First-principles data

Within r²SCAN+rVV10, LaPt (Pm-3m) is found to have a formation energy of -1.11 eV/atom. When LaPt (Cmcm) is measured, the formation enthalpy is -199 kJ/mol (298 K, high temperature calorimetry).
NbOBr2 (C2, #5) was studied in DFT-HSE06, where its computed band gap equals 1.81 eV.
Within VASP (LAK), the cation-first Al2AsSb-on-GaIn3As4 heterojunction at a strain of +0% (remark: positive if it keeps its carrier in the second material) is found to have a valence band offset of -0.0612 eV and a conduction band offset of 0.635 eV.
Ir5Ga4Bi (P4/mmm, #123) (no spin) was studied in DFT-r2SCAN, where its density equals 15.86 g/cm³, its cohesive energy equals 5.16 eV/atom and its states at Fermi level equals 0.29 per eV per atom.
B4O5S (P21/m, #11) was studied in DD-r²SCANH, where its excess of the least direct gap over the band gap by DD-r2SCANH equals 0.10 eV.
Within r²SCAN+rVV10, the (1 0 -1) LiAgO2 surface (C2/m, #12) is found to have an ionization energy of 6.32 eV.
Ca5Y2Se8 (Immm) (ion: Ca, by: vacancy, directions: 3) was studied in r²SCAN (on a learned potential's structures, which DFT didn't relax again where its forces were small, with any size correction from that potential's own relaxations), where its migration barrier for Ca by vacancies in all three directions equals 1.51 eV.
Dy5Pd2In (I4/mcm, #140) was studied in DFT-r2SCAN, where its density equals 9.25 g/cm³.
Ba2BiNiO6 (Fm-3m, #225) was studied in r²SCAN+U, where its largest atomic moment equals 1.34 μB, its magnetisation equals 0.08 T, its size of the spin polarisation at Fermi level equals 100 % and its lead of parallel spins over the best other order equals 6.5 meV per magnetic atom.
Within our DFT code (PBE), Pt/Ru(0001) (ε = −1%, T = 25 °C, p = 1 Pa) is found to have a lowest exchange energy with the second layer of 0.52 eV, a barrier of O + H of 0.66 eV and a log10 of the cleaning time in seconds of -1.15.
Within DFT-r2SCAN, KNa2AlH6 (R3, #146) is found to have a formation energy of -0.28 eV/atom.
Within DFT-HSE06, Ag3PS4 (Pmn21, #31) is found to have a computed band gap of 2.25 eV. As measured, it has a band gap of 2.43 eV (powder, diffuse reflectance).